DFT results

4H-Si / PBE / average volume per atom 20 A^3/atom [experimental value: Si (Fd-3m): volume 20.02 Å³/atom (diffraction)]
Li2MnV3O8 (space group R3m, no. 160) / r2SCAN / max. atomic spin moment ms 4.228 μB
trigonal Te / PBE+D4 / average volume per atom 33 A^3/atom [experimental value: volume 33.77 Å³/atom (diffraction)]
TiNb3Co4 (space group P4/mmm), +1% biaxial strain in the (001) plane / MACE-MPA-0 (machine-learned potential) (remark: doubtful: it relaxed to a cell whose proportions differ from the given one's by over 8%) / elastic strain energy 2.577 meV/atom / mean in-plane normal stress in the tension-positive convention 3.007 GPa
YbZrWO6 (space group P4mm) / PBEsol (remark: doubtful) / electronic DOS in a window of about ±0.2 eV centered on the Fermi energy 0.684 states/eV per atom
EuLa3Pt2Al14 (space group Imm2) / PBE+U / lattice parameter a 6.185 Å / unit cell dimension b 6.193 Å / c 21.88 Å
bcc Ta / r2SCAN / K0 204 GPa [experimental value: bulk modulus 200 GPa (bcc)]
SrPbTi2O6 (space group P4mm, no. 99) / PBEsol (remark: without LO-TO splitting) / maximum zone-center phonon frequency (no LO-TO splitting) 774 cm^-1